Computed values

At the rVV10 level, B6N5As [No. 155] shows an E_form of -0.69 eV per atom. At the PBE level, NiAs-type SnPt (-2% uniaxial deformation along [11-20]) shows a total DOS at the Fermi energy of 0.389 states/eV per atom, a Fermi velocity averaged over the Fermi surface of 9.527 10⁵ m/s, a total energy per atom referenced to zero strain of 0.852 meV per atom and a uniaxial normal stress (compression negative) of -0.927 GPa. According to PBE, cubic ZrBaO3 [No. 221] (input structure in space group P4mm) has a G_VRH of 91.38 GPa, a Young's modulus (Voigt–Reuss–Hill average) of 227.5 GPa, a c11 of 288.3 GPa, a c12 of 78.84 GPa and a c44 of 83.43 GPa. When ZrBaO3 (Pm-3m) is measured, the shear modulus is 97.2 GPa (polycrystal, 96% dense, 298 K) and the Young's modulus is 243 GPa. At the LDA level, CSi9 [No. 82] shows an atomic volume of 17.1 Å³ per atom. According to MACE-MPA-0+D3(BJ) (machine-learned potential), Al4SbP3 [P-43m] (+2% uniaxial strain along [001]) has a total energy per atom referenced to zero strain of 1.897 meV per atom and a uniaxial normal stress (compression negative) of 1.433 GPa. At the PET-OMat-S (machine-learned potential) level, Nb2CN [No. 166] shows an atomic volume of 11.3 Å³ per atom. According to PBEsol, B4PAs2Sb [R3m] has an electron effective mass m* of 0.32 m₀. According to GFN1-xTB (tight binding), NiSi2 [No. 140] ((001) plane strained biaxially by +2.4%) has a total energy per atom referenced to zero strain of 5.683 meV per atom and a mean in-plane stress (negative in compression) of 2.716 GPa. At the LAK level, K2Ca2AsBi [No. 99] (remark: doubtful) shows a hole conductivity effective mass (directional harmonic mean) of 1.536 m₀. At the r2SCAN level, Ti2SrBaO6 [No. 25] (+1.6% uniaxial deformation along [001]) (remark: doubtful) shows a hole conductivity effective mass (directional harmonic mean) of 1.232 m₀. At the PET-OMAD-S (machine-learned potential) level, PtHfSi2 [No. 31] (-3.6% (001) biaxial strain, out-of-plane dimension fixed) shows a total energy per atom referenced to zero strain of 55.28 meV per atom and a mean in-plane stress (negative in compression) of -17.75 GPa. At the PBEsol level, 6H-SiC ((11-20) plane strained biaxially by +2.4%) shows a unit cell dimension a of 3.131 Å, a cell length c of 15.48 Å, a theoretical density of 3.089 g/cc, a mean nearest-neighbour distance of 1.901 Å, a d_min(Si–first shell) of 1.901 Å and a longest Si–X distance (X = first-shell neighbor) of 1.934 Å. Measurements on unstrained SiC (6H, P63mc) find a = 3.081, c = 15.17 Å (300 K) and a density of 3.22 g/cm³ (ceramic, hot pressed, 92% 6H with minor other polytypes, minimal porosity). According to MACE-MPA-0 (machine-learned potential), ZrHfSiGe [No. 6] has a G_VRH of 92.36 GPa and a Young's modulus (Voigt–Reuss–Hill average) of 227.3 GPa. At the PBEsol level, Ca2ZrSnO6 [Fm-3m] shows an atomic volume of 13.4 Å³ per atom. According to SCAN, Nb2Sr4O9 [No. 164] has an electron effective mass m* of 0.81 m₀. At the PBEsol level, NiRuPd2Ge2 [No. 187] (at p = 2.5 GPa) shows an atomic volume of 13.5 Å³ per atom. According to PET-OMat-S (machine-learned potential), yavapaiite-type MoBaP2O8 ((001) plane strained biaxially by -0.8%) has a total energy per atom referenced to zero strain of 0.737 meV per atom and a mean in-plane stress (negative in compression) of -1.016 GPa. At the PBEsol+D3 level, vacancy-ordered double perovskite SnCs2I6 shows a lowest q = 0 optical phonon frequency ν_opt (minus sign if imaginary) of 11.61 cm⁻¹. At the PBE level, NiFeO2 [No. 10] shows a computed electronic band gap of 0.00 eV. At the HSE06 level, TiCoF6 [No. 225] (fixed CoZrF6 cell) shows a net spin moment of 0.38 Bohr magnetons per atom. According to MACE-MPA-0 (machine-learned potential), TaInCa2O6 [No. 87] has an atomic volume of 13.2 Å³ per atom. At the PBE level, Co4SnP [P-6m2] (at 16 GPa) shows a relative volume change of -7.226 %. According to LDA, ZnMgO2 [No. 115] (shear strain of +5.4% between the [100] and [001] directions) has a computed lowest direct bandgap of 1.962 eV. In the lab, ZnMgO2 (alloy, P63mc) shows a band gap of 4.5 eV (film). According to r2SCAN, a 2D form of Sn4S5Se3 (+4.8% in-plane biaxial strain) (remark: doubtful) has an EA of 5.36 eV.